DFT results

CsW2N6 [Fd-3m, cubic] by DFT-PBEsol => density of states within about 0.4 eV of the Fermi energy 0.995 states/eV per atom
NaAlTe2 [I4/mcm, tetragonal], uniaxially strained by +1.5% along [100] by HSEsol => calculated minimum direct band gap 1.971 eV
AlBAs2, 2D sheet by DFT-PBEsol => mean NN distance 2.055 Å, vertical distance between the top and bottom atoms 0.000 Å, cell length a 3.644 Å, b lattice parameter 6.582 Å, average distance from the As site to its first coordination shell 2.007 Å
Ca2Sc2CAs2 [P-6m2, hexagonal] by DFT-PBE => lowest zone-center optical phonon frequency (negative if imaginary) 75.23 1/cm
InPO4 [Pnma, orthorhombic], uniaxially strained by +2.4% along [010] by DFT-PBEsol => cell volume per atom 13 Å³ per atom [experiment: unstrained InPO4 (Cmcm): volume 11.75 Å³/atom (diffraction)]
B2NP [Cmm2] by PBE+D3(BJ) => enthalpy of formation -0.2 eV atom⁻¹
SrB6 [Pm-3m, cubic], uniaxially strained by -2.4% along [110] by PET-OMAD-S (machine-learned potential) => strain-induced change in total energy 4.674 meV atom⁻¹, σ_uniaxial (tensile > 0) -5.835 GPa
SnSiGe2 [I-42d, tetragonal] by DFT-PBEsol (remark: doubtful: the gap is so narrow that the bands may be crossed or inverted) => calculated minimum direct band gap 0.047 eV
SnO2 [I4/m], +1.6% uniaxial strain along [001], other dimensions held by DFT-PBE => strain-induced change in total energy 2.919 meV atom⁻¹, σ_uniaxial (tensile > 0) 3.988 GPa
ZrWC2 [P4/mmm, tetragonal], at the lattice parameters of ZrTaC2 by DFT-PBEsol => bulk modulus B0 259 GPa
Sc5Al2N7 [R-3m, rhombohedral] by DFT-PBE => CBM effective mass 0.30 mₑ
MgCdZn2O4 [Ima2] by MACE-MPA-0 (machine-learned potential) => enthalpy of formation -1.7 eV atom⁻¹
Au [Fm-3m] by rVV10 => density of states within about 0.2 eV of the Fermi energy 0.301 states/eV per atom, average vF 13.06 10⁵ m/s, Voigt–Reuss–Hill shear modulus 16.16 GPa, Hill-averaged Young's modulus 46.58 GPa, elastic modulus C11 143.5 GPa, elastic modulus C12 125.0 GPa [experiment: shear modulus 27 GPa (polycrystal, pure, annealed), Young's modulus 77 GPa (298 K, commercially pure), C11 186 GPa (fcc, single crystal, 298 K), C12 157 GPa (fcc, single crystal, 298 K)]
Cs2AgInI6 [Fm-3m] by DFT-HSE06 => calculated minimum direct band gap 0.164 eV
Li2TaNbO6 [P4/m] by MS2 => CBM effective mass 0.46 mₑ
BaSrHf2O6 [P4/mmm, tetragonal], pressure: 12 GPa by DFT-HSE06 => calculated minimum direct band gap 5.556 eV
Sn2S2SeTe [P3m1, trigonal], -2% (0001) biaxial strain by PBE+D3 => cell volume per atom 26 Å³ per atom
NbW2C2N [P3m1], +1% biaxial strain in the (0001) plane by DFT (LDA) => cell volume per atom 10 Å³ per atom
Li2Ga [P-62m] by DFT-PBE => electronic density of states at the Fermi level N(EF) 0.279 states/eV per atom
BiTeI, 2D sheet by PBEsol+D3 (remark: doubtful) => valence band maximum below the vacuum level 5.5 eV
ZrGeO4 [Cmmm, orthorhombic] by DFT-PBEsol => hole effective mass (harmonic mean over directions) 1.697 mₑ, Voigt–Reuss–Hill shear modulus 107.0 GPa, Hill-averaged Young's modulus 275.9 GPa, polycrystalline Poisson's ratio ν (Hill average) 0.289, longitudinal sound velocity vl (polycrystalline) 7.977 km/s
Pt2Ni6GeSi7 [Pm, monoclinic], pressure: 15 GPa by DFT-PBE => cell length a 5.193 Å, b lattice parameter 3.359 Å, c 11.23 Å, theoretical density 8.571 g cm⁻³, mean NN distance 2.280 Å, shortest bond length from Ni to its first coordination sphere 2.194 Å
SnSiC2 [P3m1, trigonal], P3m1-type order, 12% pairs of dissimilar atoms by r2SCAN+rVV10 (remark: doubtful: it includes the strain energy of another functional's geometry) => energy relative to the P3m1 ordering with 25% unlike pairs 7.104 meV atom⁻¹
ScMn4Al8 [I4/mmm, tetragonal] by revPBE => enthalpy of formation -0.3 eV atom⁻¹
WNb2C3 [P-3m1, trigonal], pressure: 2.5 GPa by DFT-r2SCAN => density of states within about 0.2 eV of the Fermi energy 0.394 states/eV per atom
TaSi3C4 [P3m1, trigonal] by DFT-r2SCAN (remark: doubtful: it includes the strain energy of another functional's geometry) => enthalpy of formation -0.1 eV atom⁻¹
MoAl5 [R-3c] by MACE-MPA-0 (machine-learned potential) => cell volume per atom 15 Å³ per atom [experiment: volume 15.47 Å³/atom (diffraction)]
In3Al2As5 [Imm2] by MACE-MPA-0 (machine-learned potential) => cell volume per atom 27 Å³ per atom
ringwoodite (Mg2SiO4), uniaxially strained by -0.8% along [110] by DFT (LDA) => cell volume per atom 9 Å³ per atom [experiment: unstrained Mg2SiO4 (Fd-3m): volume 9.36 Å³/atom (diffraction)]
CrFeO3 [R-3, rhombohedral], uniaxially strained by +1.2% along [0001] by rigid-ion Morse (force field) => strain-induced change in total energy 1.108 meV atom⁻¹, σ_uniaxial (tensile > 0) 3.094 GPa
Mg3SSeTe [P3m1, trigonal] by DFT-PBE => static k value 8
Ga3AlP4 [P3m1, trigonal] by DFT-PBEsol (remark: without LO-TO splitting) => highest Γ-point phonon frequency 443 1/cm